Simulation summary

| compound | symmetry | system | functional | result | measured |
|---|---|---|---|---|---|
| Ca2SnO4 | Pbam, no. 55 | (111) surface | r²SCAN | ionisation energy 5.02 eV | - |
| LuPd2Si | Pnma, no. 62 | (100) surface | r²SCAN | E_surf 1.69 J/m2 | - |
| Co3Pt8 | C2/m, no. 12 | - | phonons alone in PBEsol, with the spins held in order, at 300 K | mean free path of conduction electrons at 300 K limited by lattice vibrations alone 12.1 nm; ρph(300 K) 13.87 μΩ-cm | - |
| CaTi4O9 | P4/n | - | r²SCAN | mass density 3.66 g/cm3; signed distance to the hull of all other phases (positive above) 114 meV/atom; cohesive energy 6.57 eV per atom | - |
| BaAl2O4 | P6322 | - | r²SCAN | mass density 4.07 g/cm3; signed distance to the hull of all other phases (positive above) -20 meV/atom; cohesive energy 6.26 eV per atom | BaAl2O4 (P63): density = 3.99 g/cm³ |
| SrYF5 | C2/c | - | r²SCAN+rVV10 | volume 13.4 Å³/atom | - |
| Ga5GeAs3Te | P1, no. 1 | - | r²SCAN+rVV10 | enthalpy of formation -0.34 eV per atom | - |
| LiRhTe2 | P-3m1, no. 164 | - | r²SCAN+rVV10 | net spin moment 0.00 Bohr magnetons per atom | - |
| IrPtB | Fdd2, no. 43 | - | r²SCAN | net spin moment 0.00 Bohr magnetons per atom | - |
| Cs4BaI5 | I4/m, no. 87 | - | r²SCAN | calculated band-gap energy 0.00 eV | - |
| K2Te2 | P6_3/mmc, no. 194 | - | r²SCAN | G 7 GPa; Young's modulus 18 GPa | - |
| kesterite Cu2ZnGeS4 | - | gap: G0W0, wavelength: 248, thickness: 500 | an independent-particle absorption spectrum (r²SCAN+rVV10, shifted to G0W0's gap) | calculated absorption onset offset E_onset − Eg 0.10 eV; n(248 nm) 2.70; birefringence at a wavelength of 248 nm 0.287 | refractive index = 2.65 (at 886 nm, variable-angle spectroscopic ellipsometry) |
| YCu4Si2 | Cmmm, no. 65 | (131) surface | r²SCAN | E_vac − EF 4.49 eV | - |
| Gd4Au2O9 | Pbcn, no. 60 | compare: elements | RPBE | RPBE equilibrium volume 14.56 Å³/atom; RPBE formation energy -2.231 eV per atom; maximum local magnetic moment (RPBE) 6.81 μ_B | volume = 14.50 Å³/atom (diffraction) |
| pyrite-type MgSe2 | - | - | r²SCAN | volume 22.5 Å³/atom | - |
| LiTaTeO6 | R3, no. 146 | - | r²SCAN | electronic dielectric permittivity εel (r2SCAN meta-GGA) 4.35 | - |
| ordered Mg0.5Cd0.5Te | I-42d, no. 122 | - | r²SCAN+rVV10 | net spin moment 0.00 Bohr magnetons per atom | - |
| Ta3C2 | P-3m1, no. 164 | - | r²SCAN | enthalpy of formation -0.69 eV per atom | - |
| TeF6 | Pnma | - | r²SCAN+rVV10 | mass density 4.17 g/cm3; signed distance to the hull of all other phases (positive above) -575 meV/atom; cohesive energy 3.34 eV per atom | TeF6 (phase not stated): density = 4 g/cm³ (82 K) |
| FeB-type TiSi | - | - | GGA-PBEsol | resistivity ρ at 300 K 19.7 μΩ-cm | resistivity = 63 μΩ cm (orthorhombic) |
| wolframite-type MgWO4 | - | - | Boltzmann equation in r²SCAN | proportion of κL due to wave-like phonon tunnelling at 300 K (Boltzmann equation, r2SCAN) 4.54 %; max/min LTC anisotropy at 300 K (DFT-r2SCAN + BTE) 1.94; r2SCAN phonon thermal conductivity κph in the direction of poorest heat conduction at 300 K 5.29 W m⁻¹ K⁻¹; mean ratio of phonon line width to phonon frequency at 300 K (DFT-BTE, r2SCAN) 1.60 %; BTE-calculated mean phonon thermal conductivity κph at 300 K using the r²SCAN functional 7.46 W m⁻¹ K⁻¹ | - |
| Ti3ZnO | Cmcm, no. 63 | (011) surface | r²SCAN | E_surf 2.08 J/m2 | - |
| Pb3(BO3)2 | C2/m, no. 12 | - | HSE | net spin moment 0.00 Bohr magnetons per atom | - |
| GdMn3V4O12 | Im-3, no. 204 | - | r²SCAN+U | max. atomic moment 6.97 μ_B; magnetisation μ0M 1.52 T; energy change from FM to the most stable non-FM ordering 1 meV per magnetic atom | - |
| Nb2Te9 | P-1 | temperature: 300, mass of: Nb, mass: 180.9 | Boltzmann equation in r²SCAN+rVV10, with Nb's mass set to 180.9 | wave-like tunneling fraction of the lattice thermal conductivity at 300 K from the Boltzmann transport equation in r2SCAN with the mass of one element altered 8.82 %; r2SCAN BTE 4ph share of heat-carrying phonon scattering at T = 300 K with mass substitution on one element 16.8 %; Λ50 at 300 K (phonon BTE, r2SCAN, mass of one element changed) 18.7 nm; κL along a at 300 K (BTE, r2SCAN, one element's mass modified) 0.88 W m⁻¹ K⁻¹; κL along b at 300 K (r2SCAN, phonon BTE, modified mass for one element) 0.63 W m⁻¹ K⁻¹; lattice thermal conductivity along the c axis at 300 K (BTE, r2SCAN, one element's mass modified) 0.64 W m⁻¹ K⁻¹ | - |
| Ta6C3N | R3, no. 146 | (01-12) surface | r²SCAN+rVV10 | E_surf 2.95 J/m2 | - |
| antifluorite Li2Se | Fm-3m | - | r²SCAN | enthalpy of formation -1.43 eV per atom | formation enthalpy = -401.8 kJ/mol |
| SrSeO4 | Pbcn, no. 60 | - | HSE | calculated band-gap energy 4.17 eV | - |
| Hf6Fe16Si7 | Fm-3m, no. 225 | - | r²SCAN | max. atomic moment 2.40 μ_B; magnetisation μ0M 0.00 T; Fermi-level spin polarization magnitude 0.00 %; energy change from FM to the most stable non-FM ordering -18 meV per magnetic atom | - |
| HfZr2N4 | Pnma, no. 62 | - | r²SCAN | bulk modulus K 186 GPa | - |
| geikielite (MgTiO3) | R-3, no. 148 | gap: HSE06, wavelength: 589, thickness: 500 | r²SCAN with independent particles and HSE06's gap, at 589 nm | index of refraction at λ = 589 nm (if hν is below the direct bandgap) 2.09; birefringence Δn at 589 nm for a photon energy below the direct gap 0.180 | - |
| alpha-SrSiO3 | C2/c | - | HSE | lattice thermal conductivity along the a axis at 300 K from the Boltzmann transport equation with HSE06 2.15 W m⁻¹ K⁻¹; κL along b at 300 K (BTE, HSE06) 2.07 W m⁻¹ K⁻¹; c-axis lattice thermal conductivity at 300 K from the Boltzmann transport equation with HSE06 2.70 W m⁻¹ K⁻¹; mean free path above which phonons carry half of the heat at 300 K (Boltzmann transport, HSE06) 25.8 nm; Tr(κL)/3 of the isotope-pure crystal at 300 K from the phonon Boltzmann equation with HSE06 2.37 W m⁻¹ K⁻¹; τ_4ph⁻¹/τ_tot⁻¹ for heat-carrying phonons at T = 300 K (HSE06, Boltzmann equation) 9.1 % | - |